r2SCAN+rVV10 predicts that CsNaBe2Cl6 (P1, triclinic) has a volume per atom of 25.7 A^3/atom.
r2SCAN meta-GGA predicts that LuAgPb (P63mc) has a volume per atom of 23.9 A^3/atom.
r2SCAN meta-GGA gives MgZn(O2)2 (P2/m) a volume per atom of 9.7 A^3/atom.
r2SCAN+rVV10 predicts that CuAsTe (Pnma, orthorhombic) has a volume per atom of 24.3 A^3/atom.
r2SCAN meta-GGA predicts that Lu3Si4H2 (P-62m) has a volume per atom of 16.2 A^3/atom.
r2SCAN meta-GGA gives Ag2SrGeS4 (I222, orthorhombic) a volume per atom of 22.6 A^3/atom.
r2SCAN meta-GGA gives RbNb(PO4)2 (C2/c, monoclinic) a volume per atom of 15.9 A^3/atom.
r2SCAN meta-GGA gives CuGaTe2 (P-4m2) a volume per atom of 27.3 A^3/atom.
r2SCAN meta-GGA predicts that Nb4CuGe (I422, tetragonal) has a volume per atom of 16.5 A^3/atom.
DFT (PBEsol) predicts that SrZn2O3 (Cmc21, orthorhombic) has a volume per atom of 14.0 A^3/atom.
In experiments on NaCl (Fm-3m), the volume is 22.43 Å³/atom (298 K, diffraction). r2SCAN+rVV10 gives rock-salt NaCl (Fm-3m, cubic) a volume per atom of 21.6 A^3/atom.
Measurements on Li2ZnCl4 (Fd-3m) find a volume of 19.77 Å³/atom (diffraction). r2SCAN meta-GGA predicts that dilithium tetrachlorozincate (I-42m, tetragonal) has a volume per atom of 23.3 A^3/atom.
r2SCAN+rVV10 gives Cd(NO3)Br (Pna21) a volume per atom of 16.6 A^3/atom.
r2SCAN+rVV10 predicts that BaLaSb (I4/mmm) has a volume per atom of 37.9 A^3/atom.
r2SCAN+rVV10 gives PtCdSn (F-43m, cubic) a volume per atom of 21.4 A^3/atom.
HSE06+D3 gives indium selenide bromide (Pmmn, orthorhombic) a volume per atom of 26.7 A^3/atom.
r2SCAN+rVV10 predicts that calcium diantimonide (P21/m, monoclinic) has a volume per atom of 28.7 A^3/atom.
r2SCAN meta-GGA predicts that TmAg2AsS4 (P2, monoclinic) has a volume per atom of 21.1 A^3/atom.
r2SCAN meta-GGA gives CaIn4P4 (P-3m1, trigonal) a volume per atom of 25.3 A^3/atom.
DFT (PBEsol) predicts that RePtAl2 (Fm-3m, cubic) has a volume per atom of 13.8 A^3/atom.
r2SCAN+rVV10 predicts that Cs2K8U5O20 (I4/m, tetragonal) has a volume per atom of 18.1 A^3/atom.
r2SCAN+rVV10 gives Sr4SbAsO (I4mm, tetragonal) a volume per atom of 28.9 A^3/atom.
r2SCAN meta-GGA gives Re3B2C (P3m1) a volume per atom of 10.3 A^3/atom.
r2SCAN meta-GGA predicts that LaIn3O6 (R-3, rhombohedral) has a volume per atom of 15.5 A^3/atom.